Sr5Nb2O10 [Pc]; HSE06; theoretical E_gap 4.13 eV
NdPaO₄ [R3̄m]; HSE06 (remark: 4f levels left out); theoretical E_gap 5.00 eV
BC₂N [Cm]; HSE06; theoretical E_gap 0.82 eV; vs expt.: BC2N (phase not stated): band gap = 2.0 eV
LuAuO₂ [R3̄m]; HSE06; theoretical E_gap 3.55 eV
La₂BiO₂ [Cmce]; HSE06 with spin-orbit coupling; theoretical E_gap 0.39 eV
Sr₇BePt₈F₄₈ [R3̄]; r2SCAN0; theoretical E_gap 5.80 eV
Lu3NbO7 [C2221]; r2SCAN; theoretical E_gap 3.08 eV; vs expt.: Lu3NbO7 (alloy, Fm-3m): band gap = 3.8 eV (absorption edge in optical transmission)
NaNbSeS [P63mc]; HSE06; theoretical E_gap 1.05 eV